Computed values

Sn3PbS4 (space group Pm-3m) by DFT-r2SCAN -> volume 25.1 Å³/atom
Pb2TeS (space group P4/mmm) by DFT-PBE -> volume 32.0 Å³/atom
Si3Ge3N8 (space group R-3m) by DFT-PBEsol -> volume 9.1 Å³/atom
beta-TaNO by DFT-PBE -> volume 10.8 Å³/atom; vs measured: volume 10.76 Å³/atom (diffraction)
In2Au3Sb5 (space group R3m) by PET-OMat-S (machine-learned potential) -> volume 32.3 Å³/atom
TaNiSi (space group F-43m) by DFT-PBEsol -> volume 14.7 Å³/atom
Ru2NiSi6 (space group Immm) by DFT-PBE -> volume 14.4 Å³/atom
TiCu6Al (space group Pmm2) by DFT (LDA) -> volume 11.9 Å³/atom
LaTiAl4 (space group P6/mmm) by DFT-PBEsol -> volume 19.6 Å³/atom
rock salt KCl by MACE-MPA-0+D3(BJ) (machine-learned potential) -> volume 30.9 Å³/atom; vs measured: volume 31.15 Å³/atom (diffraction)
Ga5AlSbAs5 (space group P2) by DFT-PBE -> volume 24.7 Å³/atom
Co4AlGa3 (space group Im-3m) by PET-OMat-S (machine-learned potential) -> volume 11.9 Å³/atom
In3Ga2As5 (space group Cm) by PET-OMAD-S (machine-learned potential) -> volume 25.9 Å³/atom
HfZr2S6 (space group P-3m1) by PET-MAD-S 1.6 (machine-learned potential) -> volume 19.4 Å³/atom
AlIn2GaTeSe3 (space group Cm) by PET-OMAD-S+D3(BJ) (machine-learned potential) -> volume 26.4 Å³/atom
Si7Ge (space group Cm) by GFN1-xTB (tight binding) -> volume 22.3 Å³/atom
MgW (space group Cmmm) by DFT-PBE -> volume 17.1 Å³/atom; vs measured: MgW (P2/c): volume 32.58 Å³/atom (diffraction)
Sc3In3Y2N8 (space group Pm) by PET-OMat-S (machine-learned potential) -> volume 12.9 Å³/atom
Hf2TiVO8 (space group P-1) by DFT-PBEsol -> volume 11.2 Å³/atom
Cs8Mg4Sb3AsI4 (space group P1) by DFT (LDA) -> volume 42.5 Å³/atom
LaPt5 (space group P6/mmm) by PET-OMat-S (machine-learned potential) -> volume 19.0 Å³/atom; vs measured: volume 18.42 Å³/atom (diffraction)
tausonite (SrTiO3) by PET-OMAD-S+D3(BJ) (machine-learned potential) -> volume 11.5 Å³/atom; vs measured: volume 11.91 Å³/atom (diffraction)
HfTiO4 (space group C2/m) by DFT-PBEsol -> volume 12.7 Å³/atom
GaScAlN3 (space group Imm2) by DFT-PBE -> volume 10.0 Å³/atom